Calculated properties

formula; symmetry; theory; calculated E_gap [eV]; measured
TlGeS2; No. 62; GW (G0W0@r2SCAN); 2.6; -
K2Te; Fm-3m; HSE; 2.9; -
PbZrO4; No. 88; an optimally tuned hybrid with spin-orbit coupling; 3.1; -
AcNbO4; No. 88; HSE; 6.0; -
InF3; No. 167; HSE; 6.5; band gap 8.2 eV
Na2SrSiS4; No. 121; r²SCAN; 3.6; Na2SrSiS4 (R3c): band gap 3.87 eV (powder, 295 K, diffuse reflectance)
fluorite-type ScH2; -; r²SCAN; 0.0; -
BaSr2O3; No. 70; r²SCAN; 3.2; -
InGeSe; No. 166; DD-RSH-CAM with spin-orbit coupling; 0.9; -
Hf3MoZn2; No. 65; r²SCAN; 0.0; -
Ca4ZnO5; No. 166; r2SCANh; 4.8; -
Ca5Al2Si3O14; No. 15; HSE; 6.6; -